Calculated properties

In the lab, AlAs (F-43m) shows a formation enthalpy of -116.3 kJ/mol (zincblende, 300 K). Within optB88-vdW, zinc-blende aluminium arsenide is found to have a formation energy from the elements of -0.6 eV per atom. InAlP$_2$ in I-42d, #122 was studied in PBE0, where its formation energy from the elements equals -0.6 eV per atom. hexagonal iron monogermanide was studied in HSE06, where its formation energy from the elements equals 0.0 eV per atom. As measured, NaBH4 (cubic, Fm-3m) has a formation enthalpy of -192 kJ/mol. Within revPBE, sodium tetrahydridoborate (NaBH$_4$) in P4$_2$/nmc, #137 is found to have a formation energy from the elements of -0.3 eV per atom. filled skutterudite LaRu$_4$Sb$_{12}$ was studied in r2SCAN, where its formation energy from the elements equals -0.4 eV per atom. Experiment gives NiB (Cmcm) a formation enthalpy of -46 kJ/mol (quoted from thermochemical reference data). nickel monoboride (NiB) in Cmcm, #63 was studied in BLYP, where its formation energy from the elements equals -0.1 eV per atom. Within BLYP, K4Si23 in Pm-3n is found to have a formation energy from the elements of 0.0 eV per atom. Within r2SCAN+rVV10, dimorphite (As4S3) in Pnma is found to have a formation energy from the elements of -0.1 eV per atom. Within r2SCAN, Pd$_2$HfGa in Fm-3m, #225 is found to have a formation energy from the elements of -0.8 eV per atom. Experimentally, TaPd3 (I4/mmm) has a formation enthalpy of -0.3742 eV/atom (direct synthesis calorimetry at 1473 K). Within BEEF-vdW, with its ensemble's spread, TiAl3-type TaPd$_3$ is found to have a formation energy from the elements of -0.4 eV per atom. Within HSEsol, jamesonite (Pb$_4$FeSb$_6$S$_{14}$) is found to have a formation energy from the elements of -0.4 eV per atom. L12-ordered CoPt$_3$ was studied in rev-vdW-DF2, where its formation energy from the elements equals 0.0 eV per atom. SmBiW$_2$O$_9$ in Pnma, #62 was studied in SCAN, where its formation energy from the elements equals -2.5 eV per atom. When VCl2 (P-3m1) is measured, the formation enthalpy is -110 kcal/mol (CdI2 type, 298 K). CdI2-type vanadous chloride was studied in revPBE (remark: it relaxed far from the starting structure), where its formation energy from the elements equals -1.2 eV per atom. Experimentally, PdSn2 (I41/acd) has a formation enthalpy of -150 kJ/mol (at 300 K, by direct drop calorimetry). α-PdSn$_2$ was studied in BEEF-vdW, where its formation energy from the elements equals -0.3 eV per atom. Within vdW-DF-cx, cubic perovskite rubidium cobalt trifluoride is found to have a formation energy from the elements of -2.2 eV per atom.